Within CHGNet 0.3.0 (machine-learned potential), palladium(II) selenide (PdSe) in P4_2/m, no. 84 is found to have a volume of 21 Å³/atom. In the lab, PdSe (P42/mbc) shows a volume of 19.50 Å³/atom (153 K, diffraction). platinum monogermanide (PtGe) in I-4m2, no. 119 was studied in GGA-PBEsol, where its formation energy equals -0.1 eV/atom. As measured, PtGe (Pnma) has a formation enthalpy of -90.79 kJ/mol, or -0.4705 eV/atom (direct synthesis calorimetry). Within GGA-PBEsol, Mg5Zn2O7 in I4/mmm, no. 139 (remark: doubtful: it includes the strain energy of another functional's geometry) is found to have a formation energy of -2.5 eV/atom. Within r²SCAN, C40 tungsten disilicide (biaxially strained by -4.5% in the (0001) plane) is found to have an energy relative to the unstrained cell of 92.06 meV/atom and a mean in-plane stress, positive in tension of -27.25 GPa. Within GGA-PBEsol, ordered Sc0.5In0.5N in R-3m, no. 166 (uniaxially strained by -2.25% along [0001]) is found to have a volume of 12 Å³/atom. ordered Ga0.5Al0.5N in P3m1, no. 156 ((0001) in-plane biaxial strain of +1%, no out-of-plane cell relaxation) was studied in GGA-PBEsol, where its theoretical band gap equals 2.6 eV. Y3TaO7 in Cmcm, no. 63 was studied in GGA-PBE, where its volume equals 13 Å³/atom. When Y3TaO7 (C2221) is measured, the volume is 13.17 Å³/atom (diffraction). Within GGA-PBE, AgBiO2 in R-3m (+1.5% biaxial strain in the (0001) plane) is found to have a hole mass (harmonic mean over directions) of 1.541 m_e. An ultrathin sheet of ordered WSe1.5Te0.5 was studied in GGA-PBEsol (remark: doubtful), where its electron affinity equals 3.7 eV. L10 NiFe ((001) in-plane biaxial strain of +1%, no out-of-plane cell relaxation) was studied in r²SCAN, where its magnetic moment equals 1.8 μB/atom. When unstrained Fe0.5Ni0.5 (alloy, Fm-3m) is measured, the saturation moment per atom is 1.65 μB (magnetisation). Within GGA-PBEsol, ordered Sc0.8In0.2N in C2/m, no. 12 is found to have a volume of 11 Å³/atom. Within GGA-PBE, MoVS4 in P-6m2, no. 187 is found to have a magnetic moment of 0.1 μB/atom. PbZnSnSe4 in I-4, no. 82 was studied in WC (remark: doubtful: it includes the strain energy of another functional's geometry), where its formation energy equals -0.3 eV/atom. Within GGA-PBE, rutile GeO2 in P42/mnm (+1.6% uniaxial strain along [100]) is found to have an electron effective mass of 0.21 m_e. Within GGA-PBE, KNbSe3 in R3m (remark: without LO-TO splitting) is found to have a highest zone-center phonon of 253 cm-1. Within PET-OMat-S (machine-learned potential), GaAl2 in P-3m1, no. 164 (biaxially strained by -2.4% in the (0001) plane) is found to have an energy relative to the unstrained cell of 4.368 meV/atom and a mean in-plane stress, positive in tension of -1.886 GPa. Within LDA, TiWN2 in P4/mmm, no. 123 is found to have a density of states within about 0.2 eV of the Fermi level of 0.558 states/eV per atom and a mean Fermi velocity of 6.329 10⁵ m/s. Within revPBE, IrO2 in P42/mnm is found to have a volume of 11 Å³/atom. Experiment gives IrO2 (P42/mnm) a volume of 10.68 Å³/atom (diffraction). TaOsAgZn in P4mm (at 8 GPa) was studied in GGA-PBEsol, where its lattice constant a equals 3.280 Å, its lattice constant c equals 5.551 Å, its density equals 15.14 g/cm³, its mean distance to the nearest neighbour equals 2.536 Å and its mean distance from the Ag site to its 14 nearest neighbours equals 2.926 Å. Within r²SCAN, GaSn11 in Cm (remark: doubtful: it includes the strain energy of another functional's geometry) is found to have a formation energy of 0.1 eV/atom. Within GGA-PBE, an ultrathin sheet of molybdenum diselenide (MoSe2) is found to have an ionization potential of 5.3 eV. Within GGA-PBE, HoFe6Co6C6 in R-3m, no. 166 is found to have a formation energy of 0.0 eV/atom. Within PBE+D3, In2GaSeS3 in P3m1, no. 156 (pressurized to 3 GPa) is found to have a volume of 24 Å³/atom. Within GGA-PBEsol, Li2NdIn in Fm-3m, no. 225 (remark: not the ground state) is found to have a theoretical band gap of 0.0 eV. Within vdW-DF-C09, Hf2ZrSnO8 in P1, no. 1 (uniaxially strained by +1.6% along [001]) is found to have an energy relative to the unstrained cell of 2.115 meV/atom and a uniaxial stress, positive in tension of 3.503 GPa. ordered Sc0.5Al0.5N in P3m1, no. 156 was studied in GW (G0W0 from PBE), where its theoretical smallest direct gap equals 4.306 eV. Within GGA-PBEsol, cadmium germanium arsenide (CdGeAs2) in I-42d, no. 122 (with the lattice vectors of CdSiAs2) (remark: without LO-TO splitting) is found to have a highest zone-center phonon of 280 cm-1. Experimentally, unstrained CdGeAs2 (I-42d) has a highest zone-centre phonon of 273.7 cm⁻¹ (room-temperature micro-Raman). Within LDA, Mg3Y2As4 in P-43m, no. 215 (biaxially strained by +0.75% in the (001) plane) is found to have a theoretical band gap of 1.2 eV. Within MACE-MPA-0 (machine-learned potential), GeSi2N4 in R3m, no. 160 is found to have a volume of 9 Å³/atom. Within MACE-MPA-0 (machine-learned potential), HfSnSi2O8 in Pm is found to have a lowest optical phonon at the zone centre (negative if imaginary) of 109.1 cm⁻¹. M'-yttrium tantalate (P2/c symmetry prior to optimization) was studied in r²SCAN, where its theoretical smallest direct gap equals 4.909 eV. As measured, YTaO4 (C2/c) has a band gap of 5.0 eV (transmittance). Al3V3As8 in P-6, no. 174 was studied in PET-OMat-S (machine-learned potential), where its formation energy equals 0.0 eV/atom.